Simulation summary

r²SCAN gives Ga4N2PAs (Cm) a lattice constant a of 13.35 Å, a lattice constant b of 3.544 Å, a lattice constant c of 6.168 Å, a density of 5.297 g/cm³, a mean distance to the nearest neighbour of 2.081 Å and a β of the conventional cell of 117.5 °.

r²SCAN predicts that Pd7Sn3 (C2/m) (+3% biaxial strain parallel to (001)) has a lattice constant a of 14.87 Å, a lattice constant b of 4.267 Å, a lattice constant c of 5.624 Å, a density of 10.83 g/cm³, a mean distance to the nearest neighbour of 2.710 Å and a shortest distance from Sn to its first shell of neighbours of 2.666 Å.

r²SCAN+rVV10 predicts that Sn2ZrS3Te3 (P3m1) (+1.6% uniaxial strain parallel to [11-20]) has a lattice constant a of 3.864 Å, a lattice constant c of 19.07 Å, a density of 5.381 g/cm³, a mean distance to the nearest neighbour of 2.731 Å, a shortest distance from Sn to its first shell of neighbours of 2.616 Å and a longest distance from Sn to its first shell of neighbours of 2.905 Å.

r²SCAN gives post-perovskite Fe2O3 (Cmcm) a lattice constant a of 2.833 Å, a lattice constant b of 9.407 Å, a lattice constant c of 7.202 Å, a density of 5.526 g/cm³, a mean distance to the nearest neighbour of 2.006 Å and a shortest distance from O to its first shell of neighbours of 2.002 Å. When Fe2O3 (hexagonal, R-3c) is measured, the density is 5.24 g/cm³.

r²SCAN predicts that Ti3Mo2Al (P4/mmm) (at 8 GPa) has a lattice constant a of 3.183 Å, a lattice constant c of 9.034 Å, a density of 6.577 g/cm³, a mean distance to the nearest neighbour of 2.670 Å, a shortest distance from Al to its first shell of neighbours of 2.756 Å and a longest distance from Al to its first shell of neighbours of 3.183 Å.

r²SCAN gives CdSnAsSb (Cc) (+2% uniaxial strain parallel to [001]) a lattice constant a of 8.990 Å, a lattice constant b of 8.936 Å, a lattice constant c of 7.793 Å, a density of 5.581 g/cm³, a mean distance to the nearest neighbour of 2.701 Å and a shortest distance from As to its first shell of neighbours of 2.655 Å.

r²SCAN+D3(BJ) predicts that Mo2Re2S7Se (P3m1) (at 0.5 GPa) has a lattice constant a of 3.206 Å, a lattice constant c of 24.21 Å, a density of 6.687 g/cm³, a mean distance to the nearest neighbour of 2.401 Å, a shortest distance from Re to its first shell of neighbours of 2.374 Å and a longest distance from Re to its first shell of neighbours of 2.389 Å.

HSE predicts that BiAs3Se6 (P2_1/m) (-0.75% biaxial strain parallel to (001)) has a lattice constant a of 11.65 Å, a lattice constant b of 3.801 Å, a lattice constant c of 12.70 Å, a density of 5.588 g/cm³, a mean distance to the nearest neighbour of 2.510 Å and a shortest distance from Bi to its first shell of neighbours of 2.745 Å.

r²SCAN predicts that Zr4Ru2NiGa (R-3m) (-0.8% uniaxial strain parallel to [0001]) has a lattice constant a of 4.644 Å, a lattice constant c of 22.50 Å, a density of 8.246 g/cm³, a mean distance to the nearest neighbour of 2.757 Å, a shortest distance from Ga to its first shell of neighbours of 2.872 Å and a longest distance from Ga to its first shell of neighbours of 3.252 Å.

r²SCAN+D3(BJ) gives C10H8Cl2F2N2Pt (P-1) (at 0.5 GPa) a lattice constant a of 6.657 Å, a lattice constant b of 6.966 Å, a lattice constant c of 7.446 Å, a density of 2.744 g/cm³ and a mean distance to the nearest neighbour of 1.277 Å. Experimentally, C10H8Cl2F2N2Pt (P-1) has a = 6.956, b = 7.019, c = 7.63 Å (150 K, diffraction structure determination, on the paper's own axes).

r²SCAN gives Nb2Se3 (P2_1/m) (+1.2% biaxial strain parallel to (100)) a lattice constant a of 6.566 Å, a lattice constant b of 3.513 Å, a lattice constant c of 9.394 Å, a density of 6.693 g/cm³, a mean distance to the nearest neighbour of 2.582 Å and a shortest distance from Se to its first shell of neighbours of 2.515 Å. In the lab, Nb2Se3 (P21/m) shows a = 6.503, b = 3.434, c = 9.215 Å (diffraction, on the paper's own axes). In the lab, unstrained Nb2Se3 (Mo2S3 type, P21/m) shows a density of 7.012 g/cm³ (X-ray density, X-ray diffraction).

HSE gives BaZrPbO5 (C2/c) (+1% biaxial strain parallel to (100)) a lattice constant a of 7.393 Å, a lattice constant b of 10.10 Å, a lattice constant c of 7.952 Å, a density of 6.293 g/cm³, a mean distance to the nearest neighbour of 2.131 Å and a shortest distance from Pb to its first shell of neighbours of 2.044 Å.